- tetragonal BaNi3P (space group I4mm, No. 107): r2SCAN+rVV10 calculated bandgap 0.0 eV
- RbNi4O8 (space group C2/m): r2SCAN+rVV10 (remark: the magnetic order is undecided) maximum local magnetic moment 0.76 μB, μ0M 0.06 T, unsigned degree of spin polarisation at EF 2 %, energetic preference for ferromagnetism over the lowest-lying alternative ordering 3 meV per magnetic atom
- Y4CF6 (space group P42/nmc): r2SCAN E_form -3.3 eV/atom
- monoclinic (C2H6O)2(Br2) (space group C2, No. 5): r2SCAN+D4 D_calc 1.80 g/cm³
- rhombohedral EuPdAg4 (space group R3m, No. 160): r2SCAN E_form -0.3 eV/atom
- rhombohedral Pd3PbSbS2 (space group R-3m, No. 166): r2SCAN volume per atom 21 Å³/atom
- orthorhombic MnFe3B2 (space group Fmm2, No. 42): r2SCAN total magnetic moment per atom 1.6 μ_B/atom
- orthorhombic Li5CuTe3 (space group Imm2, No. 44): HSE06 calculated minimum vertical gap between the valence and conduction bands 2.89 eV
- monoclinic PbLu2TiO6 (space group P21/m, No. 11): HSE06 calculated bandgap 2.5 eV
- hexagonal Mg2Ga (space group P-62c, No. 190): PBE total magnetic moment per atom 0.0 μ_B/atom
- orthorhombic platinum manganese (MnPt) (space group Imma, No. 74): r2SCAN maximum local magnetic moment 4.03 μB, μ0M 0.00 T, unsigned degree of spin polarisation at EF 0.0 %, energetic preference for ferromagnetism over the lowest-lying alternative ordering -195 meV per magnetic atom; vs expt.: MnPt (ordered): ordered moment 4.3 μB (for Mn, neutron diffraction)
- Li2Sn3O7 (space group C2/m): r2SCAN+rVV10 total magnetic moment per atom 0.0 μ_B/atom
- orthorhombic KLiMn2O4 (space group Pmn21, No. 31): r2SCAN+U+rVV10 D_calc 4.10 g/cm³
- trigonal Na3InCl6: PBE volume per atom 27 Å³/atom
- KBeP (space group P63/mmc): PBE E_form -0.4 eV/atom
- Na2TiCl4 (space group Pbam): r2SCAN+U volume per atom 23 Å³/atom; vs expt.: volume 22.92 Å³/atom (diffraction)